First-principles data

HSE06 hybrid DFT gives BiO3V (100) (space group Pnma) (11.2 Å film) a computed band gap of 1.96 eV.
PBEsol+D3 gives a neutral Se vacancy (site 2 of 2) in BiKSe2 (space group R3m) (28-atom cell, from the pure elements) (remark: doubtful: it includes the strain energy of another functional's geometry) a formation energy of 2.46 eV.
r2SCAN meta-GGA predicts that Ag substituting for Pd (13-fold site) in Pd3B (space group Pnma) (1 in 24) has a substitution energy of 0.72 eV.
HISS predicts that CrInO3 (space group R-3) has a hole mass (harmonic mean over directions) of 1.683 m_e and a largest spin moment on one atom of 2.644 μB. In the lab, CrInO3 (Pnma) shows an ordered moment of 2.5 μB (for Cr, at 1.5 K, by neutron diffraction, on a polycrystal).
WC predicts that As substituting for Se (site 3 of 3) in a sheet of Pt3TeS2Se3 (1 in 9) (remark: doubtful) has a work function of 5.09 eV.
r2SCAN meta-GGA predicts that Ba2Bi2Sn (100) (space group Cmc21) (9.4 Å film) has a computed smallest direct gap of 0.733 eV.
DFT (PBEsol) predicts that a thin (110)-oriented layer of BaS3V (about 11 Å thick) has a magnetic moment of 0.09 μB/atom.
DFT (PBEsol) predicts that EuCo2P2 (space group I4/mmm) has a density of states within about 0.2 eV of the Fermi level of 1.092 states/eV per atom, a spin polarisation near the Fermi level of 62.40 % and a largest spin moment on one atom of 6.582 μB.
DFT (PBEsol) predicts that Br3K (11-20) (space group R-3m) (10.6 Å film) has a surface energy of 0.08 J/m2.
HSE06 hybrid DFT gives Cd3Se4Zn (space group Amm2) a computed widest gap near the Fermi level of 1.582 eV and a computed gap between filled and empty levels of 1.582 eV.
revTPSS gives As-site P in AlAsGaSb (space group P-4m2) (1 in 8) a computed widest gap near the Fermi level of 0.593 eV and a computed gap between filled and empty levels of 0.593 eV.
DD-r2SCANH gives P-site Bi in chalcopyrite P2SnZn (space group I-42d) (1 in 16) a computed widest gap near the Fermi level of 1.178 eV and a computed gap between filled and empty levels of 1.178 eV. Experimentally, P2SnZn (chalcopyrite, I-42d) has a band gap of 1.45 eV (300 K, direct, undoped).
r2SCAN meta-GGA predicts that Ag2PtY (100) (space group I4/mmm) (6.0 Å film) has a surface energy of 1.50 J/m2.
HSE06 hybrid DFT gives Al4Ru5Ti (110) (space group P4/mmm) (8.5 Å film) (remark: doubtful: it includes the strain energy of another functional's geometry) a surface energy of 2.58 J/m2.
HSE06 hybrid DFT predicts that a thin (10-10)-oriented layer of CHf2Zn (about 8 Å thick (on the ordered crystal's own axes), with In for the outermost Zn) has a density of states within about 0.2 eV of the Fermi level of 0.430 states/eV per atom.
r2SCAN meta-GGA predicts that a neutral Al antisite on the Co site in Al3Co (space group P42/mnm) (32-atom cell, Al-rich) has a formation energy of 1.98 eV.
r2SCAN meta-GGA predicts that the (001) surface of CuIn2Sb2 (space group P21/c) (5.6 Å film) has a surface energy of 0.34 J/m2.
r2SCAN+SOC gives La5SnTe4 (100) (space group I4/m) (10.2 Å film) (remark: doubtful) a density of states within about 0.2 eV of the Fermi level of 0.502 states/eV per atom.
WC predicts that Ag2AlBr6Cl2Ga (space group P1) (remark: doubtful: it includes the strain energy of another functional's geometry) has an energy of mixing from AgGaClBr3 and AgAlClBr3 in the P1 structure of 0.195 meV/atom.
DFT (PBEsol) predicts that CsS3V (100) (space group P-1) (10.3 Å film) has an ionization potential of 4.26 eV.
WC gives a thin (110)-oriented layer of Au2NiZn (about 8 Å thick) a computed band gap of 0.00 eV.
r2SCAN meta-GGA predicts that Si10TaV2W2 (space group I4/mmm) has a lattice constant a of 3.186 Å and a lattice constant c of 39.30 Å.
r2SCAN+rVV10 predicts that O-site Se (site 1 of 2) in CrF2O2 (space group P21/c) (1 in 16) (remark: doubtful: a label or description may not fit the structure that was computed) has a lattice constant a of 8.009 Å, a lattice constant b of 4.297 Å, a lattice constant c of 8.388 Å, a mean distance from the doped site to its nearest neighbour of 2.110 Å and a change in volume per atom of 5.092 %.
v2-sregTM gives Cl2H2MgO (001) (space group Pnma) (11.3 Å film) an electron affinity of 2.95 eV.